DFT results

formula, symmetry, case, theory, remark, result, expt.
trigonal titanium vanadium tungsten nitride (TiV₂WN₄), P3m1, -, PBEsol, doubtful, phonon-induced electrical resistivity parallel to the basal plane at room temperature 28.18 micro-ohm cm; e-ph resistivity at room temperature (I ∥ c) 840.8 micro-ohm cm; e-ph coupling constant 0.302; mean free path of electrons at room temperature 8.059 nm, -
tetragonal Sc-Ru-Ag compound Sc₃RuAg₂, P4/mmm, with the lattice vectors of Sc₃RuPt₂, PBEsol, -, phonon-induced electrical resistivity parallel to the basal plane at room temperature 13.02 micro-ohm cm; e-ph resistivity at room temperature (I ∥ c) 10.42 micro-ohm cm; e-ph coupling constant 0.259; mean free path of electrons at room temperature 8.427 nm, -
trigonal lanthanum copper phosphide (LaCu₂P₂), P3̄m1, -, r2SCAN, -, phonon-induced electrical resistivity parallel to the basal plane at room temperature 22.32 micro-ohm cm; e-ph resistivity at room temperature (I ∥ c) 24.48 micro-ohm cm; e-ph coupling constant 0.351; mean free path of electrons at room temperature 6.780 nm, -
rhombohedral Zr₂SbS, R3m, with the lattice vectors of Ti₂SbS, PBEsol, -, phonon-induced electrical resistivity parallel to the basal plane at room temperature 15.97 micro-ohm cm; e-ph resistivity at room temperature (I ∥ c) 15.01 micro-ohm cm; e-ph coupling constant 0.423; mean free path of electrons at room temperature 7.762 nm, -
PtZn2Cu4, I4/mmm, -, r2SCAN, -, phonon-induced electrical resistivity parallel to the basal plane at room temperature 4.048 micro-ohm cm; e-ph resistivity at room temperature (I ∥ c) 56.36 micro-ohm cm; e-ph coupling constant 0.126; mean free path of electrons at room temperature 31.76 nm, -
tetragonal Y-Ir-Cu compound Y₃Ir₂Cu, P4/mmm, -, PBEsol, -, phonon-induced electrical resistivity parallel to the basal plane at room temperature 13.95 micro-ohm cm; e-ph resistivity at room temperature (I ∥ c) 20.10 micro-ohm cm; mean free path of electrons at room temperature 9.830 nm, -
tetragonal molybdenum nickel silicide (Mo₂NiSi₂), P4/mbm, -, r2SCAN, doubtful, phonon-induced electrical resistivity parallel to the basal plane at room temperature 111.5 micro-ohm cm; e-ph resistivity at room temperature (I ∥ c) 69.93 micro-ohm cm; e-ph coupling constant 0.360; mean free path of electrons at room temperature 3.083 nm, -
IrCuAl6, P4/mmm, -, r2SCAN, -, phonon-induced electrical resistivity parallel to the basal plane at room temperature 12.49 micro-ohm cm; e-ph resistivity at room temperature (I ∥ c) 11.41 micro-ohm cm; e-ph coupling constant 0.433; mean free path of electrons at room temperature 10.14 nm, -
Zr4Sn2CN, P-3m1, -, r2SCAN, -, phonon-induced electrical resistivity parallel to the basal plane at room temperature 15.42 micro-ohm cm; e-ph resistivity at room temperature (I ∥ c) 54.74 micro-ohm cm; e-ph coupling constant 0.434; mean free path of electrons at room temperature 7.389 nm, -
hexagonal gold copper germanide (AuCu₆Ge), P6̄m2, -, r2SCAN, -, phonon-induced electrical resistivity parallel to the basal plane at room temperature 11.54 micro-ohm cm; e-ph resistivity at room temperature (I ∥ c) 7.140 micro-ohm cm; e-ph coupling constant 0.294; mean free path of electrons at room temperature 13.16 nm, -
ZrTiGe2Sb2, P4mm, -, r2SCAN, -, phonon-induced electrical resistivity parallel to the basal plane at room temperature 19.66 micro-ohm cm; e-ph resistivity at room temperature (I ∥ c) 77.98 micro-ohm cm; e-ph coupling constant 0.362; mean free path of electrons at room temperature 7.797 nm, -
tetragonal W-Ru compound WRu₃, I4/mmm, -, r2SCAN, -, phonon-induced electrical resistivity parallel to the basal plane at room temperature 15.08 micro-ohm cm; e-ph resistivity at room temperature (I ∥ c) 13.31 micro-ohm cm; e-ph coupling constant 0.650; mean free path of electrons at room temperature 5.283 nm, -
hexagonal Mg-Zr-Ag compound MgZrAg, P6₃/mmc, -, r2SCAN, -, phonon-induced electrical resistivity parallel to the basal plane at room temperature 108.4 micro-ohm cm; e-ph resistivity at room temperature (I ∥ c) 18.00 micro-ohm cm; e-ph coupling constant 0.509; mean free path of electrons at room temperature 4.152 nm, -
trigonal V-Ta compound VTa₂, P3̄m1, with the lattice vectors of VMo₂, PBEsol, -, phonon-induced electrical resistivity parallel to the basal plane at room temperature 18.14 micro-ohm cm; e-ph resistivity at room temperature (I ∥ c) 15.65 micro-ohm cm; e-ph coupling constant 0.936; mean free path of electrons at room temperature 2.943 nm, -
Au4CuSi, P4/mmm, -, PBEsol, "doubtful: the k-mesh, or the interpolation on it, may be too coarse", phonon-induced electrical resistivity parallel to the basal plane at room temperature 10.92 micro-ohm cm; e-ph resistivity at room temperature (I ∥ c) 15.09 micro-ohm cm; e-ph coupling constant 0.575; mean free path of electrons at room temperature 8.104 nm, -
tetragonal La₄P₃Se, I4/mmm, with the lattice vectors of Y₄P₃Se, r2SCAN, -, phonon-induced electrical resistivity parallel to the basal plane at room temperature 18.02 micro-ohm cm; e-ph resistivity at room temperature (I ∥ c) 20.03 micro-ohm cm; e-ph coupling constant 0.204; mean free path of electrons at room temperature 14.58 nm, -
hexagonal Ba-Y compound BaY, P6̄m2, -, PBEsol, doubtful, phonon-induced electrical resistivity parallel to the basal plane at room temperature 90.12 micro-ohm cm; e-ph resistivity at room temperature (I ∥ c) 152.7 micro-ohm cm; e-ph coupling constant 0.846, -
tetragonal Y-Mg-In compound Y₃Mg₂In, P4/mmm, -, r2SCAN, -, phonon-induced electrical resistivity parallel to the basal plane at room temperature 36.89 micro-ohm cm; e-ph resistivity at room temperature (I ∥ c) 52.26 micro-ohm cm; e-ph coupling constant 0.335; mean free path of electrons at room temperature 4.487 nm, -
Nb4C3, I4/mmm, on the lattice of W4C3, r2SCAN, -, phonon-induced electrical resistivity parallel to the basal plane at room temperature 26.13 micro-ohm cm; e-ph resistivity at room temperature (I ∥ c) 62.24 micro-ohm cm; e-ph coupling constant 0.602; mean free path of electrons at room temperature 5.228 nm, -
CaPd2GeSi, I4mm, -, r2SCAN, -, phonon-induced electrical resistivity parallel to the basal plane at room temperature 23.66 micro-ohm cm; e-ph resistivity at room temperature (I ∥ c) 16.50 micro-ohm cm; e-ph coupling constant 0.498; mean free path of electrons at room temperature 6.006 nm, -
TiP-type ZrAs, P6₃/mmc, -, r2SCAN, -, phonon-induced electrical resistivity parallel to the basal plane at room temperature 32.09 micro-ohm cm; e-ph resistivity at room temperature (I ∥ c) 53.24 micro-ohm cm; e-ph coupling constant 0.250; mean free path of electrons at room temperature 7.659 nm, "resistivity = 393 μΩ cm (powder, 300 K, four-lead)"
Nb3Ni2, I4/mmm, -, r2SCAN, -, phonon-induced electrical resistivity parallel to the basal plane at room temperature 22.30 micro-ohm cm; e-ph resistivity at room temperature (I ∥ c) 46.92 micro-ohm cm; e-ph coupling constant 0.614; mean free path of electrons at room temperature 4.161 nm, -
hexagonal Ta₄C₂PS, P6̄m2, with the lattice vectors of V₄C₂PS, PBEsol, -, phonon-induced electrical resistivity parallel to the basal plane at room temperature 14.26 micro-ohm cm; e-ph resistivity at room temperature (I ∥ c) 14.31 micro-ohm cm; e-ph coupling constant 0.605; mean free path of electrons at room temperature 6.911 nm, -
hexagonal Ti-Ni-Cu-Al compound TiNiCuAl, P6̄m2, with the lattice vectors of ZrNiCuAl, r2SCAN, -, phonon-induced electrical resistivity parallel to the basal plane at room temperature 73.84 micro-ohm cm; e-ph resistivity at room temperature (I ∥ c) 326.7 micro-ohm cm; e-ph coupling constant 1.192; mean free path of electrons at room temperature 2.746 nm, -